At the PBE+U level, monoclinic K₂VTa₆O₁₈ (C2/m) shows a magnetic moment per atom of 0.04 μB per atom. According to SevenNet-l3i5 (machine-learned potential), rhombohedral CuScHfTiO₆ (R3) has a lowest q = 0 optical phonon frequency ν_opt (minus sign if imaginary) of 74.94 cm⁻¹. According to GGA-PBEsol, Ba3HfZr2O9 (Cmmm) (on the lattice of Pb3HfZr2O9) has an avg. NN distance r_NN of 2.235 angstrom and a mean first-shell distance ⟨R⟩ for the Ba site of 2.922 angstrom. According to GGA-PBEsol, orthorhombic SrCaRu₂O₆ (Imm2) (-1% [100] uniaxial strain) has a volume of 11.6 Å3/atom. According to r²SCAN, monoclinic Cs₄As₃Cl₃ (Cm) (+1% (001) biaxial strain) has an a-axis length of 10.45 angstrom, a lattice parameter b of 9.111 angstrom, a unit cell dimension c of 9.497 angstrom, a D_calc of 3.348 g cm⁻³, an avg. NN distance r_NN of 3.069 angstrom and a distance from chlorine to the closest atom in its first coordination shell of 3.307 angstrom. According to MACE-MPA-0 (machine-learned potential), rhombohedral Ti₄VN₅ (R3̄m) (+1.5% (112̄0) biaxial strain) has an energy relative to the unstrained structure of 5.818 meV/atom and a mean in-plane stress (negative in compression) of 6.524 GPa. At the r²SCAN level, tetragonal GaBAs₂ (P4̄m2) shows a compression modulus of 98 GPa. At the GGA-PBEsol level, monoclinic Ir₂Co₅Ni (C2/m) (-1.6% [100] uniaxial strain) shows a volume of 11.4 Å3/atom. At the vdW-DF2 level, monoclinic LiLa₂RuO₆ (P2₁/c) (-1.5% (010) biaxial strain) shows a magnetic moment per atom of 0.30 μB per atom. At the GGA-PBE level, fluorite-type CoSi2 (Fm-3m) (at 4.5 GPa) shows a volume of 12.6 Å3/atom. Measurements on CoSi2 (Fm-3m) at ambient pressure find a volume of 12.87 Å³/atom (diffraction). At the GGA-PBEsol level, tetragonal TiNbN₂ (P4/mmm) (-0.5% [001] uniaxial strain) shows an a-axis length of 3.044 angstrom, a unit cell dimension c of 4.274 angstrom, a D_calc of 7.079 g cm⁻³, an avg. NN distance r_NN of 2.137 angstrom, a distance from niobium to the closest atom in its first coordination shell of 2.137 angstrom and a largest Nb–ligand distance in the first coordination shell of 2.152 angstrom. At the GGA-PBE level, cubic AgSbO₃ (Fd3̄m) shows an a-axis length of 10.43 angstrom, a D_calc of 6.501 g cm⁻³ and an avg. NN distance r_NN of 2.122 angstrom. Experiment gives it a = 10.32 Å (pyrochlore type, X-ray powder diffraction). At the MACE-MPA-0 (machine-learned potential) level, tetragonal La₂AlRuSe₆ (P4/mmm) shows a lowest q = 0 optical phonon frequency ν_opt (minus sign if imaginary) of -122.9 cm⁻¹. According to GGA-PBE, Ga4Al4N7As (Pm) (at 1.5 GPa) has a volume of 12.3 Å3/atom. At the GGA-PBEsol level, tetragonal PtNi₃Si₄ (P4mm) shows a calculated electronic band gap of 0.00 eV. According to GGA-PBE, orthorhombic Mn₂FeCo (Pmmm) (+1.5% (001) biaxial strain) has an electronic DOS in a window of about ±0.2 eV centered on the Fermi energy of 1.220 states/eV per atom, a Fermi velocity averaged over the Fermi surface of 2.254 10⁵ m/s, a spin polarization near the Fermi level of 49.90 % and a largest single-site spin moment (m_max) of 2.266 Bohr magnetons. According to GGA-PBEsol, rhombohedral RuAl₂B₆ (R3̄m) (R3̄m chemical order, 42% hetero-pairs) has a calculated electronic band gap of 0.00 eV. At the GGA-PBEsol level, a sheet of HgGeSe2 shows an a-axis length of 4.109 angstrom, an avg. NN distance r_NN of 2.595 angstrom and a thickness d from the bottommost to the topmost atom of 4.738 angstrom. According to HSE06@PBE, InGaP2 (P3m1) (+1.2% biaxial strain in the (0001) plane) has a calculated direct band gap of 1.272 eV. Measurements on unstrained InGaP2 (alloy, F-43m) find a band gap of 1.9 eV (295 K). At the SevenNet-0 (machine-learned potential) level, trigonal TaRuCN (P3m1) (remark: doubtful: it relaxed to a cell whose proportions differ from the given one's by over 8%; without LO-TO splitting) shows a top zone-centre optical mode of 520 cm⁻¹. At the revPBE+D3(BJ) level, an ultrathin sheet of In₃GaSe₃S (-2.4% in-plane biaxial strain) shows an electron effective mass of 0.23 m0. At the GGA-PBE level, Sc5InN6 (C2/m) (+1% biaxial strain in the (001) plane) shows a calculated direct band gap of 0.945 eV. At the HSE06@PBE level, trigonal Mo₄S₇Se (P3m1) (pressurized to 1 GPa) shows a calculated electronic band gap of 1.02 eV. According to SevenNet-0 (machine-learned potential), monoclinic Sc₃MnBC₃ (Cm) has an arithmetic mean of the Voigt and Reuss shear moduli of 61.85 GPa and an aggregate Young's modulus Y (VRH) of 159.8 GPa.